Calculated properties

DFT (PBEsol) run on CHfNZr (No. 160) finished: DOS near EF (about ±0.2 eV) = 0.239 states/eV per atom, ⟨vF⟩ = 8.602 10⁵ m/s
HSE06@PBE run on GaIn3Se4 (No. 156) finished: calculated Eg = 0.87 eV
MACE-MPA-0 (machine-learned potential) run on NbCoTe2, sheet, +2% biaxial strain in its plane finished: energy difference ΔE with respect to the unstrained lattice = 7.918 meV atom⁻¹, average in-plane stress (tensile positive) = 1.926 N/m
DFT (PBEsol) run on S2SeSn3 (No. 164), constrained to the Cd3S2Se lattice finished: modulus of rigidity (Hill average) = 27.53 GPa, modulus of elasticity (Hill average) = 76.53 GPa, c11 = 160.4 GPa, c12 = 72.52 GPa, c13 = 114.7 GPa, c33 = 117.8 GPa
HSE06@PBE run on hexagonal gallium phosphide, -1.5% equibiaxial strain in (0001) finished: calculated Eg = 2.07 eV [measured: GaP (P63mc): band gap 2.19 eV (nanostructure, film, 10 K, photoluminescence excitation)]
SevenNet-l3i5 (machine-learned potential) run on HfTi3Si4 (Pmmm), +4.5% biaxial strain in the (010) plane finished: atomic volume = 15.3 A^3/atom
DFT (PBEsol) run on LaNi3 (No. 166), under 12 GPa (remark: doubtful) finished: DOS near EF (about ±0.4 eV) = 0.738 states/eV per atom
DFT (PBEsol) run on MgGeN2 (P3m1) finished: wavenumber of the lowest-lying optical phonon at the Brillouin zone centre (negative if imaginary) = 154.2 cm^-1
PBE+D3(BJ) run on S2Se2TaW (No. 187) finished: DOS near EF (about ±0.2 eV) = 0.450 states/eV per atom
Stillinger-Weber (force field) run on Cd2STe (No. 156) finished: atomic volume = 29.1 A^3/atom
DFT (PBEsol) run on GeNi2Pd2Si3 (No. 6) finished: atomic volume = 13.6 A^3/atom
SevenNet-l3i5 (machine-learned potential) run on Ge7Si (No. 146) finished: atomic volume = 21.4 A^3/atom